In the lab, C34H20 (C2) shows a volume of 11.76 Å³/atom (298 K, diffraction). When C34H20 [C2] is calculated with r2SCAN+rVV10, the volume is 10.8 Å^3/atom.